Computed values

Stillinger-Weber (force field) gives zinc-blende GaN in F-43m a Hill shear modulus of 105.6 GPa, a VRH-averaged elastic modulus E of 270.6 GPa, an energy relative to wurtzite of 0.00 meV atom⁻¹, an isotropic Poisson ratio (VRH) of 0.281, an empirical-model Hv of 15.95 GPa and a longitudinal sound speed in the polycrystalline material of 7.567 km s⁻¹. As measured, it has a Knoop hardness of 17.95 GPa (zincblende). As measured, GaN (F-43m) has a Young's modulus of 293 GPa (film, Berkovich nanoindentation). As measured, GaN (P63mc) has a shear modulus of 120 GPa (isotropic average) and a longitudinal speed of sound of 7.799 km/s (single crystal, average of measured single-crystal elastic constants). As measured, GaN (wurtzite, P63mc) has a Poisson's ratio of 0.23. EAM (force field) predicts that intermetallic Co2Ni2Ag in R-3m has a second-order elastic constant C44 of 49.22 GPa, an isotropic Poisson ratio (VRH) of 0.334, a longitudinal sound speed in the polycrystalline material of 4.843 km s⁻¹, a transverse sound velocity vt of the polycrystalline aggregate of 2.417 km s⁻¹ and a ΘD (elastic) of 348.7 K. HSE gives Al2AsSb in R3m a computed minimum direct energy gap of 1.096 eV. PBE+D3(BJ) gives Hg3S2Se in C2 (remark: without LO-TO splitting) an ω_max(Γ) of 318 cm-1. GGA-PBEsol gives Sr2HfTiO6 in Amm2 an electron band mass of 2.27 m₀. GFN1-xTB (tight binding) gives Ga5BAs6 in P3m1 a mean atomic volume of 22.2 Å³ per atom. GGA-PBEsol predicts that zirconium titanium platinum silicide (Zr3TiPt4Si4) in Pm has a heat of formation of -1.19 eV per atom. GGA-PBEsol predicts that K2GeAs2 in Ibam (+1% biaxial strain in the (001) plane) has a unit cell dimension a of 7.012 Å, a b-axis length of 13.41 Å, a unit cell dimension c of 6.533 Å, a mass per unit volume of 3.252 g cm⁻³, an average nearest-neighbor distance of 2.839 Å and a shortest K–neighbor distance in the first coordination shell of 3.400 Å. When K2GeAs2 (Ibam) is measured, a = 7.028, b = 13.292, c = 6.548 Å (diffraction, on the paper's own axes). vdW-DF-cx predicts that copper aluminum chromium sulfide (CuAlCr4S8) in F-43m has a max. atomic spin moment ms of 3.024 μ_B. Experiment gives it an ordered moment of 2.2 μB (for Cr, 2 K, powder neutron diffraction). r²SCAN gives intermetallic W2PtNi in C2/m a computed electronic band gap of 0.00 eV. GGA-PBEsol predicts that Ge3Sn3N8 in R-3m (-1% isotropic strain within the (11-20) plane) has an out-of-plane strain normal to (11-20) of 0.548 %. GGA-PBE gives intermetallic La2Pd3IrPb4 in P4mm a mean atomic volume of 24.7 Å³ per atom. GGA-PBE predicts that lithium tantalum vanadium oxide (Li2TaVO6) in R3 has a computed minimum direct energy gap of 2.518 eV. PBE+D3(BJ) predicts that niobium tungsten sulfide (NbWS4) in Cm has a unit cell dimension a of 11.92 Å, a b-axis length of 3.230 Å, a unit cell dimension c of 5.611 Å, a mass per unit volume of 6.308 g cm⁻³, an average nearest-neighbor distance of 2.417 Å and an angle β between the conventional lattice vectors a and c of 99.19 °. PBE+D3(BJ) gives W3VS2Se6 in Pm a mean atomic volume of 18.9 Å³ per atom. GGA-PBE predicts that intermetallic Lu6AuCd in Pm-3 (pressure: 2 GPa) has an average DOS within approximately ±0.2 eV of the Fermi level of 1.168 states/eV per atom. PET-OMat-S (machine-learned potential) gives rutile-type FeF2 a mean atomic volume of 12.8 Å³ per atom. Experimentally, it has a volume of 12.16 Å³/atom (diffraction). PET-MAD-S 1.6 (machine-learned potential) gives CsW2N6 in Fd-3m a Hill shear modulus of 18.46 GPa, a VRH-averaged elastic modulus E of 52.05 GPa, a second-order elastic constant C11 of 110.2 GPa, a second-order elastic constant C12 of 88.83 GPa and a second-order elastic constant C44 of 26.66 GPa. PET-OMat-S (machine-learned potential) gives Nb2CN in P-3m1 (+2% isotropic strain within the (0001) plane) (remark: without LO-TO splitting) an ω_max(Γ) of 672 cm-1. GGA-PBEsol predicts that FeNiBP in Pm (at 2 GPa) has a unit cell dimension a of 4.084 Å, a b-axis length of 3.213 Å, a unit cell dimension c of 5.714 Å, a mass per unit volume of 6.930 g cm⁻³, an average nearest-neighbor distance of 2.045 Å and a shortest P–neighbor distance in the first coordination shell of 1.967 Å. PBE+D4 predicts that indium gold oxide (InAuO) in Cmme has a mean atomic volume of 20.3 Å³ per atom. GGA-PBEsol predicts that scandium aluminum nitride (ScAlN2) in P3m1 (remark: doubtful: it includes the strain energy of another functional's geometry) has a heat of formation of -1.51 eV per atom. MACE-MPA-0+D3(BJ) (machine-learned potential) gives indium gallium aluminum nitride (InGaAl4N6) in P3m1 (+1.6% isotropic strain within the (11-20) plane) a strain-induced change in total energy of 6.143 meV atom⁻¹ and a half-trace of the in-plane stress tensor (compression negative) of 5.445 GPa. GGA-PBE gives tin zirconium tungsten selenide (SnZrWSe6) in P3m1 (remark: doubtful: it includes the strain energy of another functional's geometry) a heat of formation of -0.57 eV per atom.